DFT results

* hexagonal SnHf2N (space group P63/mmc), lattice parameters set to Hf2GeN values: LDA (VWN) calculated energy band gap 0.00 eV
* MoRuIrO6 (space group P3m1), +1% biaxial strain in the (0001) plane, other dimensions held: hybrid DFT (HSE06) calculated energy band gap 0.00 eV
* Heusler Co2MnSb (space group Fm-3m): PBEsol+DMFT calculated energy band gap 0.00 eV
* SnSi5C6 (space group Pmm2): DD-PBE0 calculated energy band gap 1.64 eV
* rhombohedral Y4Ba3O9 (space group R-3): evGW0@r2SCAN calculated energy band gap 4.99 eV [experiment: Y4Ba3O9 (R3): band gap 5.59 eV (powder, diffuse reflectance)]
* tetragonal ZrY2C3 (space group I4/mmm): BEEF-vdW calculated energy band gap 0.00 eV
* orthorhombic Al3Cu2PtIr2 (space group Cmm2): vdW-DF3-opt2 calculated energy band gap 0.00 eV
* vacancy-ordered double perovskite HfCs2Cl6: DFT (PBEsol) calculated energy band gap 4.13 eV [experiment: optical gap 5.6 eV (powder, photoluminescence excitation maximum of the intrinsic 375 nm emission)]
* cubic ordered Mg0.75Cd0.25O (space group P-43m): hybrid DFT (HSE06) calculated energy band gap 3.45 eV
* Zr3SeS (space group Cmcm): HSE06+D3(BJ) calculated energy band gap 0.00 eV
* triclinic double perovskite MoMgSr2O6: TASK calculated energy band gap 2.93 eV [experiment: optical gap 2.7 eV (at room temperature, from the onset of optical absorption)]
* tetragonal ordered In0.2Ga0.8P0.4Sb0.6 (space group I-4m2), lattice parameters set to InGa4P2As3 values: DFT (LDA) (remark: doubtful: a control may not isolate what it is meant to, or may not be quite as described) calculated energy band gap 0.30 eV
* cubic OsNbLiSi (space group F-43m): WC (remark: doubtful: the gap is so narrow that the bands may be crossed or inverted) calculated energy band gap 0.13 eV
* tetragonal SrSeO4 (space group I41/a), biaxially strained by -2.25% in the (001) plane: r2SCAN+D4 calculated energy band gap 4.69 eV
* CaPdPtGe2 (space group I-4m2): HSE12s+SOC calculated energy band gap 0.00 eV
* Al3BN3P (space group P3m1): B3PW91 calculated energy band gap 2.94 eV